Calculated properties

| crystal | space group | case | method | result | measured |
|---|---|---|---|---|---|
| HgIr2Se4 | Fd-3m | - | HSE06 | computed band-gap energy 1.32 eV | - |
| Ga3AlO6 | R-3 | - | HSE06 | computed band-gap energy 5.28 eV | Al0.5Ga1.5O3 (alloy, monoclinic beta, C2/m): band gap 5.15 eV (film, XPS energy loss onset) |
| AgCuMgSiTe4 | Pc | - | r2SCAN+rVV10 | energy above the lowest-energy combination of other phases 21 meV/atom; cohesive energy per atom 3.31 eV/atom | - |
| Y2HfN3 | P6_3/mmc | - | r2SCAN | E_f -1.88 eV/atom | - |
| In3SbAs2 | Cmc2_1 | - | r2SCAN+rVV10 | shear modulus G 26 GPa; Young's modulus (Y) 67 GPa | - |
| Cu2InS3 | Cc | (010) face | RPBE | E_ad of H using RPBE -0.41 eV; ΔE_OH* (RPBE) 0.54 eV; RPBE adsorption energy of H relative to that of OH -0.95 eV | - |
| Mg2InAl3Te4Se4 | P2 | - | HSE06 | computed minimum direct band gap 2.48 eV; computed E_gap with SO coupling 2.33 eV | - |
| MnAl7Nb8O31F | Pm | - | r2SCAN | E_f -3.03 eV/atom | - |
| Pb4Al2O7 | P-3 | - | r2SCAN, over all directions | electron effective mass m* 0.40 mₑ | - |
| niobium monosulfide | I4_1md | (116) face | r2SCAN+rVV10 | surface energy per unit area 1.46 J m⁻² | - |
| MgRh3Be | Pm-3m | (221) face | r2SCAN+rVV10 | surface energy per unit area 1.25 J m⁻² | - |
| Nb3WIr2Pt6 | Amm2 | (013) face | r2SCAN | surface energy per unit area 2.36 J m⁻² | - |